Simulation summary

Calculations on Nb2HfBa3O9 (P4/mmm, tetragonal) with DFT-PBE (remark: doubtful: it includes the strain energy of another functional's geometry) yield an energy of formation of -3.02 eV per atom.
Calculations on titanium orthosilicate (F-43m, cubic) with DFT-PBE yield a bulk modulus of 111 GPa.
With GFN1-xTB (tight binding), we obtain for Ga3PAs2 (Cm, monoclinic) (uniaxial strain ∥ [010]: +2%) (remark: without LO-TO splitting) a top optical phonon of 304 cm⁻¹.
Calculations on SbP4TaO10 (Pc, monoclinic) with DFT-PBE yield a lattice constant a of 7.875 Å, a lattice constant b of 10.07 Å, a lattice constant c of 6.765 Å, a density of 3.956 g/cm³, a mean distance to the nearest neighbour of 1.675 Å and a β of the conventional cell of 113.5 °.
Calculations on α-arsenic with PET-OMat-S (machine-learned potential) yield a volume of 22.6 Å³ per atom. Experiment gives As (R-3m) a volume of 21.33 Å³/atom (78 K, diffraction).
Calculations on WRh (P-6m2) with DFT (LDA) (remark: without LO-TO splitting) yield a top optical phonon of 188 cm⁻¹.
With DFT-PBE, we obtain for ordered Co3P0.5As1.5 (Cmc21, orthorhombic) a largest spin moment on one atom of 0.600 μB.
Calculations on Sc2GaAlO6 (Cm) (-1.5% uniaxial strain along [100]) with MACE-MPA-0 (machine-learned potential) yield an energy relative to the unstrained cell of 1.022 meV/atom and a uniaxial stress, positive in tension of -1.956 GPa.
With rev-vdW-DF2, we obtain for HfZr (R-3m) (at 3 GPa) a volume of 21.9 Å³ per atom.
Calculations on Zn5PbSTe5 (P3m1, trigonal) with DFT-r2SCAN yield an energy of formation of -0.52 eV per atom.
Calculations on ordered Hf0.5Ti0.5O2 (Pmmm, orthorhombic) (-1% (001) biaxial strain) with PET-MAD-S 1.6 (machine-learned potential) yield a volume of 11.3 Å³ per atom.
Calculations on Ir2Pd2GeSi (P3m1) (+1.5% biaxial strain in the (10-10) plane, other dimensions held) with DFT-PBE yield a density of states within about 0.2 eV of the Fermi level of 0.570 states/eV per atom, an energy relative to the unstrained cell of 6.938 meV/atom and a mean in-plane stress, positive in tension of 4.805 GPa.